Computed values

Task: estimate the DFT (r2SCAN) result for Ir3Zn in P-6m2 (in the unit cell of Co3Zn).
Answer: lowest optical phonon at the zone centre (negative if imaginary) 97.49 cm⁻¹

Task: estimate the sX-LDA result for BN in F-43m.
Answer: calculated smallest direct gap 10.60 eV
In experiments on BN (hexagonal (h-BN), P63/mmc), the smallest direct gap is 6.45 eV (film, doped, 300 K, photocurrent excitation spectroscopy).

Q: What does r2SCAN-L give for YLuV2Se8 in I-4?
A: The volume is 24.8 Å³/atom.

Task: estimate the PET-OMat-S (machine-learned potential) result for Co2Si in P-62m.
Answer: lowest optical phonon at the zone centre (negative if imaginary) 107.4 cm⁻¹

Q: What does B3PW91 give for PbSi5 in C2/m?
A: The calculated band gap is 1.00 eV.

Q: What does DFT-PBEsol give for Cd2Hg2SSe2Te in C2?
A: The calculated band gap is 0.00 eV.

Q: What does AM05 give for GaAl2P3 in P3m1 (-2.4% [0001] uniaxial strain, lateral dimensions fixed)?
A: The energy relative to the unstrained cell is 6.362 meV/atom and the uniaxial stress, positive in tension is -4.161 GPa.

Task: estimate the DFT-PBEsol result for MgZn3S2Te2 in C2.
Answer: mean electronic relative permittivity 7.003 and long-wavelength refractive index (mean over directions) 2.646

Task: estimate the HSE06+D3(BJ) result for 3R-NbS2.
Answer: volume 18.1 Å³/atom

Task: estimate the DFT-PBEsol result for SrPbTi2O6 in Pmm2 (remark: without LO-TO splitting).
Answer: highest zone-center phonon frequency 719 cm-1

Q: What does N12-SX give for CrAs2 in Pnnm (remark: not the ground state)?
A: The calculated band gap is 0.56 eV.

Task: estimate the MS-PBEl result for orthorhombic MgSiN2 in Pna21 (+1.5% biaxial strain parallel to (100)).
Answer: volume 11.0 Å³/atom

Task: estimate the DFT (r2SCAN) result for AgTlSe2 in R-3m (remark: without LO-TO splitting).
Answer: highest zone-center phonon frequency 116 cm-1

Task: estimate the CHGNet 0.3.0 (machine-learned potential) result for V2MoO8 in Cmm2 (+2% uniaxial strain parallel to [001]).
Answer: energy relative to the unstrained cell 0.726 meV/atom and uniaxial stress, positive in tension 0.733 GPa

Task: estimate the hybrid DFT (HSE06) result for Ba2ScTaO6 in C2/m.
Answer: volume 13.9 Å³/atom

Q: What does HISS give for TiGeO4 in I-4m2?
A: The calculated smallest direct gap is 5.221 eV.

Task: estimate the MACE-MPA-0 (machine-learned potential) result for Nb3MoRu2 in P4/mmm.
Answer: shear modulus (Hill average) 66.41 GPa, Young's modulus (Hill average) 181.5 GPa, elastic constant C11 323.2 GPa, elastic constant C12 196.7 GPa, elastic constant C13 166.4 GPa and elastic constant C33 336.5 GPa

Task: estimate the DFT (LDA) result for Al2SiS in I-42d.
Answer: hole mass (harmonic mean over directions) 0.587 m_e

Task: estimate the hybrid DFT (HSE06) result for AlB2-type TaB2 in P6/mmm.
Answer: volume 9.1 Å³/atom
When TaB2 (P6/mmm) is measured, the volume is 8.81 Å³/atom (diffraction).

Q: What does DFT (r2SCAN) give for Y2AgAuS4 in Pm?
A: The mean electronic relative permittivity is 6.897 and the long-wavelength refractive index (mean over directions) is 2.626.

Task: estimate the MACE-MPA-0 (machine-learned potential) result for Mo6CoCu in Pm-3 (remark: without LO-TO splitting).
Answer: highest zone-center phonon frequency 223 cm-1

Q: What does DFT (LDA) give for Sc2Ni2Ge in Immm (+2% biaxial strain parallel to (010))?
A: The volume is 15.1 Å³/atom.

Task: estimate the DFT (r2SCAN) result for Pb3SnO6 in R-3.
Answer: lowest optical phonon at the zone centre (negative if imaginary) 65.08 cm⁻¹, mean electronic relative permittivity 6.453 and long-wavelength refractive index (mean over directions) 2.540

Task: estimate the DFT (r2SCAN) result for Mg6CuGa in I4/mmm.
Answer: density of states within about 0.2 eV of the Fermi level 0.320 states/eV per atom

Q: What does SevenNet-l3i5 (machine-learned potential) give for Ba2SrPbPt2O6 in Cm (+1.6% (010) biaxial strain, out-of-plane dimension fixed)?
A: The energy relative to the unstrained cell is 10.16 meV/atom and the mean in-plane stress, positive in tension is 2.083 GPa.

Task: estimate the hybrid DFT (HSE06) result for SrCaAuSb in F-43m (-0.75% uniaxial strain parallel to [100]).
Answer: calculated smallest direct gap 0.676 eV, energy relative to the unstrained cell 0.273 meV/atom and uniaxial stress, positive in tension -0.408 GPa

Q: What does DD-RSH-CAM give for K2NaLuF6 in I4/m?
A: The calculated smallest direct gap is 13.43 eV.

Q: What does r2SCAN+rVV10 give for RuCoAl in Cmcm (-0.8% biaxial strain parallel to (001))?
A: The volume is 12.7 Å³/atom.

Q: What does hybrid DFT (HSE06) give for NiAs-type CrTe?
A: The density of states within about 0.2 eV of the Fermi level is 0.294 states/eV per atom, the spin polarisation near the Fermi level is 100 % and the largest spin moment on one atom is 4.075 μB.
Experiment gives it an ordered moment of 2.45 μB (NiAs type, for Cr).

Task: estimate the DFT-PBEsol result for CaZnN in P42/mmc (remark: doubtful: two programs disagree under PBEsol).
Answer: resistivity times mean free path, ρλ (along c) 39.72 10⁻¹⁶ Ω m²

Q: What does PET-OMAD-S (machine-learned potential) give for Rb2HfIBr5 in I4mm (remark: without LO-TO splitting)?
A: The highest zone-center phonon frequency is 196 cm-1.

Task: estimate the DFT (r2SCAN) result for AgCdICl2 in Cm.
Answer: calculated band gap 1.88 eV